InNaO (P4/mmm) | LAK | N(E) within ~0.2 eV of E_F 0.171 states/eV per atom | avg. Fermi velocity v_F 7.640 10⁵ m/s
TaMo5 (P2/m) | PET-OMAD-S (machine-learned potential) | E_f -0.05 eV/atom
CdNiO2 (R-3m), +1.2% biaxial strain in the (0001) plane | LDA (VWN)+U | net magnetization 0.00 Bohr magnetons per atom
Ta3AlC2 MAX phase, biaxially strained by +2.4% in the (0001) plane | MACE-MPA-0 (machine-learned potential) | strain energy 20.78 meV per atom | avg. in-plane stress (+ = tension) 10.17 GPa
WMo3S4Se4 (Pm) | PBE+D3(BJ) | lattice constant a 5.557 Å | lattice constant b 3.213 Å | c-axis length 12.50 Å | ρ_calc 6.815 g cm⁻³ | average nearest-neighbor distance 2.442 Å | angle between the a and c axes of the conventional cell 90.89 deg
RuCo2TiSi8 (P4/mmm) | SevenNet-l3i5 (machine-learned potential) | elastic modulus C44 73.10 GPa | ν_H 0.391 | longitudinal sound speed in the polycrystalline material 6.308 km/s | transverse acoustic velocity v_T in polycrystalline form 2.672 km/s | Debye temperature derived from elastic moduli 370.0 K
zirconium monosulfide (P63/mmc) | GFN1-xTB (tight binding) (remark: doubtful: it relaxed to a cell whose proportions differ from the given one's by over 8%) | theoretical VBM–CBM gap 0.00 eV; vs lab value: ZrS (NaCl type, Fm-3m): band gap = 0 eV (a metal, no gap)
Mn2SiTeO7 (Cm), biaxially strained by -0.8% in the (001) plane | PET-OMat-S (machine-learned potential) | cell volume per atom 12.5 Å3/atom
Sm11Ni4In9 (Cmmm) | GGA-PBE | E_f -0.51 eV/atom
GaAlP2 (F-43m) | MACE-MPA-0 (machine-learned potential) | energy relative to the ordered R3m structure -0.075 meV per atom
Sr3ZrTi2O9 (P-3m1) | B3LYP | theoretical VBM–CBM gap 4.04 eV
simple cubic elemental tin | GGA-PBEsol | cell volume per atom 28.0 Å3/atom; vs lab value: Sn (I41/amd): volume = 27.06 Å³/atom (298 K, diffraction)
GaAl3P2Sb2 (R3m) | SevenNet-l3i5 (machine-learned potential) | cell volume per atom 25.3 Å3/atom
La2ScInO6 (Fm-3m) | GGA-PBEsol | conduction-band effective mass 0.70 mₑ
β-gallium mononitride, biaxially strained by +2.4% in the (001) plane | r²SCAN | mean clamped-ion dielectric constant 5.624; vs lab value: unstrained GaN (zinc blende, F-43m): electronic permittivity = 5.35 (single crystal, 300 K)
Sr3CrN3 (P63/m), under uniaxial strain of +1% in the [0001] direction | GGA-PBE | cell volume per atom 19.9 Å3/atom
ordered In0.5Al0.5N (Pna21) | DFT-LDA | energy relative to the P3m1 phase -117.7 meV per atom
HfCO4 (Cc) | HSE06@PBE | theoretical minimum vertical band gap 6.469 eV
Sb2SeTe2, 2D sheet, under an in-plane biaxial strain of +0.5% | HSE06@PBE (remark: doubtful) | E_vac − E_VBM 5.22 eV
Li4TaBiNb2O12 (R3), -1.5% uniaxial strain along [0001] | r²SCAN+D3(BJ) | conduction-band effective mass 2.37 mₑ
α-beryllium dichloride, biaxially strained by +2% in the (100) plane | DFT-LDA | conduction-band effective mass 0.59 mₑ
palladium (Fm-3m) | EAM (force field) | cell volume per atom 14.7 Å3/atom; vs lab value: volume = 14.71 Å³/atom (diffraction)
plumbous bromide (P42/mnm) | SCAN | theoretical minimum vertical band gap 3.042 eV; vs lab value: PbBr2 (Pnma): optical gap = 3.97 eV (8 K, polarized reflectance)
TaTe4 (P4/mcc) | GGA-PBE | cell volume per atom 30.6 Å3/atom; vs lab value: TaTe4 (P4cc): volume = 28.89 Å³/atom (diffraction)